DFT-PBEsol predicts that hexagonal CHfSeZr [P-6m2] (on the lattice of HfZrCS) has a resistivity from phonons at 300 K (in the basal plane) of 9.941 μΩ cm, a resistivity from phonons at 300 K (along c) of 16.19 μΩ cm, an electron-phonon coupling constant λ of 0.108 and an electrons' mean free path at 300 K of 30.66 nm. DFT-r2SCAN predicts that tetragonal BaGe2MgPt [I-4m2] has a resistivity from phonons at 300 K (in the basal plane) of 32.87 μΩ cm, a resistivity from phonons at 300 K (along c) of 40.62 μΩ cm, an electron-phonon coupling constant λ of 0.485 and an electrons' mean free path at 300 K of 5.851 nm. DFT-r2SCAN predicts that trigonal AlZr [P-3m1] (remark: doubtful) has a resistivity from phonons at 300 K (in the basal plane) of 41.06 μΩ cm and an electron-phonon coupling constant λ of 0.953. In experiments on AlZr (Cmcm), the resistivity is 105 μΩ cm (293 K). DFT-PBEsol predicts that Ti3C2Ge [P63/mmc] has a resistivity from phonons at 300 K (in the basal plane) of 13.87 μΩ cm, a resistivity from phonons at 300 K (along c) of 19.26 μΩ cm, an electron-phonon coupling constant λ of 0.245 and an electrons' mean free path at 300 K of 11.08 nm. In experiments on it, the resistivity is 26 μΩ cm (295 K) and the resistivity is 28.6 μΩ cm (ceramic). DFT-r2SCAN gives Sc2HfAlN [P4/mmm] a resistivity from phonons at 300 K (in the basal plane) of 25.74 μΩ cm, a resistivity from phonons at 300 K (along c) of 25.40 μΩ cm, an electron-phonon coupling constant λ of 0.354 and an electrons' mean free path at 300 K of 5.826 nm. DFT-PBEsol predicts that trigonal C2Ta2TiW [P3m1] (remark: doubtful) has a resistivity from phonons at 300 K (in the basal plane) of 35.10 μΩ cm, a resistivity from phonons at 300 K (along c) of 67.29 μΩ cm, an electron-phonon coupling constant λ of 0.135 and an electrons' mean free path at 300 K of 12.34 nm. DFT-r2SCAN predicts that tetragonal InIr2Ti [I4/mmm] (on the lattice of HfIr2In) has a resistivity from phonons at 300 K (in the basal plane) of 66.49 μΩ cm, a resistivity from phonons at 300 K (along c) of 7.310 μΩ cm, an electron-phonon coupling constant λ of 0.286 and an electrons' mean free path at 300 K of 11.10 nm. DFT-r2SCAN gives BaMgAuAg [R3m] a resistivity from phonons at 300 K (in the basal plane) of 14.22 μΩ cm, a resistivity from phonons at 300 K (along c) of 34.27 μΩ cm, an electron-phonon coupling constant λ of 0.344 and an electrons' mean free path at 300 K of 9.514 nm. DFT-r2SCAN gives hexagonal Cu2GaZr [P63/mmc] (on the lattice of ZrCu2Sn) a resistivity from phonons at 300 K (in the basal plane) of 50.79 μΩ cm, a resistivity from phonons at 300 K (along c) of 87.44 μΩ cm, an electron-phonon coupling constant λ of 0.619 and an electrons' mean free path at 300 K of 3.128 nm. DFT-r2SCAN predicts that tetragonal BaPRu2Si [I4mm] has a resistivity from phonons at 300 K (in the basal plane) of 21.90 μΩ cm, a resistivity from phonons at 300 K (along c) of 17.02 μΩ cm, an electron-phonon coupling constant λ of 0.244 and an electrons' mean free path at 300 K of 10.48 nm. DFT-PBEsol gives tetragonal C3Hf2Zr [I4/mmm] a resistivity from phonons at 300 K (in the basal plane) of 15.63 μΩ cm, a resistivity from phonons at 300 K (along c) of 15.53 μΩ cm, an electron-phonon coupling constant λ of 0.173 and an electrons' mean free path at 300 K of 22.17 nm. DFT-r2SCAN gives trigonal Hf2N5Nb2V [P3m1] a resistivity from phonons at 300 K (in the basal plane) of 32.01 μΩ cm, a resistivity from phonons at 300 K (along c) of 318.8 μΩ cm, an electron-phonon coupling constant λ of 0.442 and an electrons' mean free path at 300 K of 5.626 nm.